Computed values

Fe2AlB2 in Cmmm; r²SCAN; atomic volume 9.0 Å3/atom; vs measured: volume 9.28 Å³/atom (diffraction)
Co1 Ni2 O8 P2 in P21; r²SCAN+U, with HSE06's ε∞; highest Γ-point phonon frequency including LO–TO splitting 1159 cm⁻¹
dipotassium disulfide (K2S2) in P-62m; HSE06; computed minimum direct band gap 2.95 eV
RbHS3 in P21; r²SCAN+rVV10; crystallographic density D_x 2.51 g/cm^3; signed distance to the hull of all other phases (positive above) 36 meV per atom; cohesive energy per atom 3.01 eV/atom
Ag2 Cd1 S3 Se1 Sn1 in Cm; HSE06+D3; computed minimum direct band gap 1.20 eV; crystallographic density D_x 5.29 g/cm^3; signed distance to the hull of all other phases (positive above) 27 meV per atom
B2 LiMg; r²SCAN; atomic volume 20.1 Å3/atom
Ga4GeSb2Se in I-42m, temperature: 600, bands: hse06, doping: 19; r²SCAN's bands fitted to HSE06's (with spin-orbit coupling); HSE06+SOC band gap of the bands used (negative for band overlap) 0.51 eV
SrAuGa in Pnma, (210) surface; r²SCAN; γ_surf 0.79 J/m²